crystal & space group & case & method & remark & result & measured \\
\hline
Ba4BiTe2I & I4/mmm & - & PET-OMAD-S (machine-learned potential) & - & volume 43.1 Å^3/atom & - \\
zinc cyanamide (ZnCN2) & R-3m & - & DFT-PBEsol & - & c33 414.7 GPa; c44 10.18 GPa; polycrystalline Poisson's ratio ν (Hill average) 0.380 & - \\
CsAuS & Cmcm & - & DFT-PBEsol & - & incompressibility 14 GPa & - \\
Li2NaTaS4 & P-42m & - & r2SCAN+D3(BJ) & - & volume 30.4 Å^3/atom & - \\
HfZr3Nb4N4 & I4mm & - & MACE-MPA-0 (machine-learned potential) & - & formation energy -1.16 eV/atom & - \\
kesterite-type CZTSe & - & at 3 GPa & DFT-r2SCAN & without LO-TO splitting & highest Γ-point phonon frequency 239 1/cm & Cu2ZnSnSe4 (I-4) at ambient pressure: highest zone-centre phonon = 236 cm⁻¹ (powder, Raman) \\
Au3NbTe4 & P-43m & -2% biaxial strain in the (110) plane & TM & - & volume 28.6 Å^3/atom & - \\
In2Al2As3Sb & Amm2 & - & DFT-PBEsol & - & lowest zone-center optical phonon frequency (negative if imaginary) 34.44 1/cm; lattice thermal conductivity at room temperature, averaged over x, y and z 13.45 W/(m·K); mean κ_lat of the monoisotopic crystal at room temperature 13.50 W/(m·K) & - \\
Ta4Cr3 & P6/mmm & +2.4% uniaxial strain along [0001] & PET-OMat-S (machine-learned potential) & without LO-TO splitting & highest Γ-point phonon frequency 318 1/cm & - \\
RbNa2BN2 & I4/mmm & - & DFT-PBEsol & - & c13 33.21 GPa; c33 67.35 GPa; c44 7.94 GPa; polycrystalline Poisson's ratio ν (Hill average) 0.341; longitudinal wave velocity of the polycrystalline aggregate 4.700 km s⁻¹; shear sound speed (polycrystalline) 2.307 km s⁻¹ & - \\
Zn3WN4 & I-42m & - & DFT-PBEsol & - & lowest zone-center optical phonon frequency (negative if imaginary) 140.6 1/cm & - \\
MgIn2GeN4 & I-42m & - & DFT (LDA) & - & electron effective mass m* 0.13 m_e & - \\